First-principles data

At the AM05 level, orthorhombic Ge1 Hf2 Ti1 in Cmcm, orthorhombic shows a calculated band gap E_g of 0.00 eV.
According to HSE, Zn5Ir6Al in Immm (-1% uniaxial strain along [100]) has a mean atomic volume of 13.5 Å^3/atom.
According to HSE06+D3(BJ), triclinic C14H14Cl2N2OZn in P-1, triclinic (at 1 GPa) (remark: doubtful: the cell isn't fully relaxed) has a mean atomic volume of 9.9 Å^3/atom. In experiments on C14H14Cl2N2OZn (P-1) at ambient pressure, the volume is 11.29 Å³/atom (293 K, diffraction).
At the PET-OMat-S (machine-learned potential) level, tetragonal Ni2 Rh1 Ta1 in P4/mmm, tetragonal shows a formation energy per atom of -0.44 eV/atom.
At the rev-vdW-DF2 level, trigonal Hf2 S2 Se4 Ta1 in P3m1, trigonal (+1.6% strain applied along the [0001] axis) shows a mean density of states in a window of roughly ±0.2 eV centred on E_F of 0.321 states/eV per atom, a strain-induced change in total energy of 0.596 meV per atom and a uniaxial stress (tension positive) of 0.606 GPa.
At the GGA-PBEsol level, tetragonal Au1 In2 Mg2 Pd1 Zr2 in P-4m2, tetragonal shows a mean atomic volume of 19.3 Å^3/atom.
According to r²SCAN, orthorhombic Co1 Fe1 Ni6 in Cmcm, orthorhombic (-0.5% equibiaxial strain in (010)) has a mean density of states in a window of roughly ±0.4 eV centred on E_F of 0.853 states/eV per atom, a DOS spin polarization near E_F of -69.24 %, a maximum local spin moment of 3.185 Bohr magnetons, a strain-induced change in total energy of 0.461 meV per atom and an average in-plane stress (tensile positive) of -1.469 GPa.
According to GGA-PBEsol, Mn2C in Pnnm (-0.8% uniaxial strain along [010]) has an a-axis length of 4.353 Å, a lattice constant b of 4.575 Å, a cell length c of 2.801 Å, a theoretical density of 7.255 g/cm^3, a mean NN distance of 1.913 Å and a shortest C–neighbor distance in the first coordination shell of 1.913 Å.
According to PET-MAD-S 1.6 (machine-learned potential), tetragonal Ba1 Sb1 Sr1 in I4/mmm, tetragonal has a bulk elastic modulus of 29 GPa.
At the HSE level, hexagonal Ba1 Rh2 Sn1 in P63/mmc, hexagonal shows a mean density of states in a window of roughly ±0.2 eV centred on E_F of 0.320 states/eV per atom.
At the SevenNet-l3i5+D3(BJ) (machine-learned potential) level, trigonal Hf1 Se10 Sn4 in P-3m1, trigonal shows a stiffness matrix element C44 of 10.28 GPa and a Hill-averaged Poisson ratio of 0.280.
At the r²SCAN level, Mg2NF in Fd-3m shows a mean atomic volume of 10.9 Å^3/atom. In experiments on Mg2NF (I41/amd), the volume is 11.00 Å³/atom (diffraction).
At the PBEsol+DMFT level, hexagonal Co3 Ni1 in P63/mmc, hexagonal (ε = -2.4% along [1-100], all other strain components zero) shows a largest persistent d-electron local moment in the paramagnet of 0.817 Bohr magnetons, a max. d-shell μ_inst of 1.609 Bohr magnetons and a m*/m_band of 2.244.
According to LAK, monoclinic Al5 Ni1 Ta1 Ti1 in P2, monoclinic has a mean density of states in a window of roughly ±0.2 eV centred on E_F of 0.588 states/eV per atom.
According to r²SCAN, monoclinic As1 Ru1 Se1 in P21, monoclinic (+3% equibiaxial strain in (001)) has a mean atomic volume of 18.6 Å^3/atom.
According to SCAN, tetragonal Cu1 Se1 in I4/m, tetragonal (at the lattice parameters of AuSe) has a mean density of states in a window of roughly ±0.2 eV centred on E_F of 0.446 states/eV per atom.
At the HSE level, orthorhombic In4 Nb1 Rh6 Ti1 in Fmmm, orthorhombic shows a mean density of states in a window of roughly ±0.4 eV centred on E_F of 0.437 states/eV per atom.
At the HSE level, cubic Cs3 F1 O4 S1 in P-43m, cubic shows a Hill-averaged Poisson ratio of 0.299, a longitudinal wave speed c_L in a polycrystal of 3.144 km s⁻¹, a v_t (polycrystal) of 1.683 km s⁻¹ and a θ_D from the mean sound velocity of 195.2 K.
At the DFT-LDA level, monoclinic Mo1 O8 W1 Zr1 in Cm, monoclinic (+1.5% strain applied along the [010] axis) (remark: doubtful) shows a hole effective mass (harmonic mean over directions) of 1.918 mₑ.
According to HSE, CdZn4O5 in I4/mmm has a calculated minimum vertical band gap of 3.096 eV.
According to r2SCAN+D3(BJ), monoclinic C4H7BrINS2 in Cc, monoclinic has an a-axis length of 15.38 Å, a lattice constant b of 5.826 Å, a cell length c of 12.08 Å, a theoretical density of 2.537 g/cm^3, a mean NN distance of 1.395 Å and a lattice angle β of the conventional cell of 124.7 degrees. When C4H7BrINS2 (Cc) is measured, a = 15.687, b = 5.807, c = 12.675 Å (293 K, X-ray diffraction, on the paper's own axes).
At the HSEsol level, cubic Ca1 Ge1 Li2 in Fm-3m, cubic shows a calculated band gap E_g of 0.32 eV.
At the HSE level, rhombohedral Au1 S2 Sc1 in R-3m, rhombohedral shows a calculated band gap E_g of 1.92 eV.
At the MS-B86bl level, Ti4O5 in I4/m (+2% biaxial strain in the (100) plane, other dimensions held) shows a calculated band gap E_g of 0.00 eV.